Computed values

GeCO4 [P4/nbm] by MACE-MPA-0 (machine-learned potential) -> average volume per atom 8.2 Å³ per atom
ordered InP0.5Sb0.5 [#156] by PBE+D3(BJ) -> average volume per atom 29.9 Å³ per atom
ordered Si0.5Sn0.5 [#186] by GFN1-xTB (tight binding) -> average volume per atom 27.5 Å³ per atom
O8 Sr2 Te1 W1 [#82] by GGA-PBEsol -> average volume per atom 14.5 Å³ per atom
ordered Sc0.25Ga0.75N [#187] by GFN1-xTB (tight binding) (remark: doubtful: it relaxed to a cell whose proportions differ from the given one's by over 8%) -> average volume per atom 11.7 Å³ per atom
AlTaO4 [P-4m2] by SevenNet-0 (machine-learned potential) -> average volume per atom 10.0 Å³ per atom; vs measured: AlTaO4 (C2/m): volume = 11.73 Å³/atom (diffraction)
B2 ScRu [Pm-3m] by PET-OMAD-S (machine-learned potential) -> average volume per atom 15.8 Å³ per atom; vs measured: volume = 16.43 Å³/atom (diffraction)
Si8C7Ge [Pm], +0.5% biaxial strain in the (001) plane by GGA-PBE -> average volume per atom 11.7 Å³ per atom
ordered Hf0.25Zr0.25Ti0.5Si2 [#38], +1% biaxial strain in the (001) plane by r²SCAN -> average volume per atom 15.5 Å³ per atom
O10 Ta3 V1 [#6], -2% uniaxial strain along [010] by PET-OMat-S (machine-learned potential) -> average volume per atom 13.6 Å³ per atom
Al1 O4 P1 [#82] by GGA-PBEsol -> average volume per atom 15.8 Å³ per atom; vs measured: Al1 O4 P1 (P3121): volume = 12.89 Å³/atom (diffraction)
Al2 Co1 Zr6 [#189], +4.5% uniaxial strain along [11-20] by PET-OMat-S (machine-learned potential) -> average volume per atom 20.6 Å³ per atom
O1 Zn1 by rigid-ion Morse (force field) -> average volume per atom 11.6 Å³ per atom; vs measured: volume = 11.80 Å³/atom (diffraction)
4H-SiC [P63mc], -1.5% biaxial strain in the (10-10) plane by GGA-PBEsol -> average volume per atom 10.1 Å³ per atom; vs measured: unstrained SiC (R3m): volume = 10.33 Å³/atom (diffraction)
Ga2AlN3 [P3m1] by GGA-PBEsol -> average volume per atom 11.1 Å³ per atom
K2NiZrO4 [F-43m] by GGA-PBE -> average volume per atom 21.8 Å³ per atom
B2 Cd1 Hf1 O6 [#148], at 3 GPa by SevenNet-0 (machine-learned potential) -> average volume per atom 10.9 Å³ per atom
C3 Si2 Ta1 [#44], +1% biaxial strain in the (001) plane by rev-vdW-DF2 -> average volume per atom 11.7 Å³ per atom
Mg1 O6 Zn5 [#8], +2.4% biaxial strain in the (001) plane by MACE-MPA-0 (machine-learned potential) -> average volume per atom 12.7 Å³ per atom
Al3 Ga1 In2 N6 [#8], -2.25% biaxial strain in the (001) plane by PET-OMat-S (machine-learned potential) -> average volume per atom 12.1 Å³ per atom
SnPbO3 [Amm2], -2.4% biaxial strain in the (001) plane by DFT-LDA -> average volume per atom 12.9 Å³ per atom; vs measured: unstrained SnPbO3 (Fd-3m): volume = 15.39 Å³/atom (diffraction)
Pd1 Pt1 Si2 [#9] by GGA-PBE -> average volume per atom 15.2 Å³ per atom
Au1 F2 H2 Sc1 [#160], at 4.5 GPa by MACE-MPA-0+D3(BJ) (machine-learned potential) -> average volume per atom 11.8 Å³ per atom
Cr1 Si6 Ta2 [#21] by GGA-PBE -> average volume per atom 13.8 Å³ per atom
Ge1 Ni3 Pt1 Si3 [#6], +1.2% biaxial strain in the (010) plane by PET-OMat-S (machine-learned potential) -> average volume per atom 13.4 Å³ per atom
O7 Sn2 Sr3 [#139] by SevenNet-l3i5 (machine-learned potential) -> average volume per atom 14.7 Å³ per atom; vs measured: O7 Sn2 Sr3 (Cmcm): volume = 14.12 Å³/atom (diffraction)
N4 Nb2 Ta1 Zr1 [#187], -1.5% uniaxial strain along [0001] by r²SCAN -> average volume per atom 10.9 Å³ per atom
Ag4 O4 V1 [#82], -0.5% biaxial strain in the (100) plane by GGA-PBEsol -> average volume per atom 14.3 Å³ per atom
Ba2TiNbS6 [P-3m1] by CHGNet 0.3.0 (machine-learned potential) -> average volume per atom 23.7 Å³ per atom
Ga3 Y1 [#194] by GGA-PBEsol -> average volume per atom 18.7 Å³ per atom
O3 Sr1 Zr1 [#63] by GGA-PBEsol -> average volume per atom 13.8 Å³ per atom; vs measured: O3 Sr1 Zr1 (Pnma): volume = 13.79 Å³/atom (diffraction)
La2 O6 W1 [#121] by GGA-PBE -> average volume per atom 16.9 Å³ per atom; vs measured: La2 O6 W1 (Pmn21): volume = 15.04 Å³/atom (298 K, diffraction)